DFT results

| Crystal | Space group | System | expt. | Theory | Mean atomic volume [A^3/atom] |
|---|---|---|---|---|---|
| ordered Ta0.5Nb0.5N | No. 38 | - | - | MACE-MPA-0 (machine-learned potential) | 10.8 |
| AlB3N4 | Imm2 | at 1 GPa | - | PBE+D3(BJ) | 9.6 |
| Ti3VO8 | No. 12 | +1.5% isotropic strain within the (100) plane | - | MACE-MPA-0 (machine-learned potential) | 10.8 |
| CdZnTe2 | P-4m2 | -1% uniaxial strain along [100] | - | GGA-PBEsol | 30.8 |
| AlBP2 | No. 187 | external pressure of 4.5 GPa | - | PBEsol+D3(BJ) | 13.5 |
| TaMoSSe3 | P3m1 | - | - | PBE+D3(BJ) | 19.9 |
| ordered GaTe0.5Se0.5 | No. 156 | [11-20] axis strained uniaxially by +0.8% | - | PBE+D3(BJ) | 27.3 |
| Na2MgMn3O8 | No. 166 | - | - | PET-OMat-S (machine-learned potential) | 11.4 |
| HgPNI2 | No. 38 | - | - | rev-vdW-DF2 | 31.5 |
| SnWO5 | No. 6 | - | - | GGA-PBE | 13.9 |
| wurtzite aluminum arsenide | - | -1% isotropic strain within the (10-10) plane | unstrained AlAs (F-43m): volume = 22.67 Å³/atom (diffraction) | GGA-PBE | 23.2 |
| C15 LaNi2 | No. 227 | -4.5% isotropic strain within the (001) plane | unstrained LaNi2 (Fd-3m): volume = 16.80 Å³/atom (diffraction) | GGA-PBEsol | 15.2 |